| Crystal | Space group | System | experiment | Method | Remark | Result |
|---|---|---|---|---|---|---|
| zircon-type scandium orthovanadate | - | - | optical gap = 3.49 eV (77 K, lowest band of the luminescence excitation spectrum) | r²SCAN0 | - | calculated E_g (direct) 5.285 eV |
| Nb3Te2 | No. 139 | -2% equibiaxial strain in (001) | - | PBEsol+DMFT | - | largest screened d-shell local moment in the paramagnetic phase 0.094 μB; max. d-shell μ_inst 1.742 μB; quasiparticle mass enhancement 1.094 |
| LiNbO3-type ZnSnO3 | R3c | - | - | DFT-PBEsol | - | lowest optical-branch frequency at the BZ center (negative for an imaginary mode) 108.8 cm-1 |
| Sr4Te3S | No. 221 | - | - | DFT (LDA) | doubtful: it includes the strain energy of another functional's geometry | formation energy -1.83 eV atom⁻¹ |
| CaAlInO4 | No. 11 | - | - | DFT-HSE06 | - | VRH shear modulus G 48.33 GPa; E_VRH 128.4 GPa; highest phonon frequency at q = 0 for the cell used in the calculation 699.4 cm-1; excess enthalpy over a mechanical mixture of P21/m CaAl2O4 and P21/m CaIn2O4 28.8 meV/atom; Poisson's ratio (Voigt–Reuss–Hill average) 0.329; polycrystalline P-wave velocity 6.273 km s⁻¹ |
| RbNaZnS2 | C2/c | - | - | BEEF-vdW | - | lowest optical-branch frequency at the BZ center (negative for an imaginary mode) 41.85 cm-1 |
| AlPS2TeSe | No. 1 | 1/1 superlattice | - | DFT-HSE06 | - | calculated energy gap 2.01 eV |
| PdAuIn2 | P4/mmm | on the lattice of PdNiIn2 | - | DFT-PBEsol | - | electronic density of states near the Fermi level (within about 0.2 eV) 0.238 states/eV per atom; mean Fermi velocity ⟨v_F⟩ 11.27 10⁵ m/s; polarization-averaged intraband plasma energy 7.806 eV; Drude ħω_p (ab-plane component) 7.916 eV; c-axis Drude plasma frequency 7.580 eV; direction-averaged ρλ 10.82 10⁻¹⁶ Ω m² |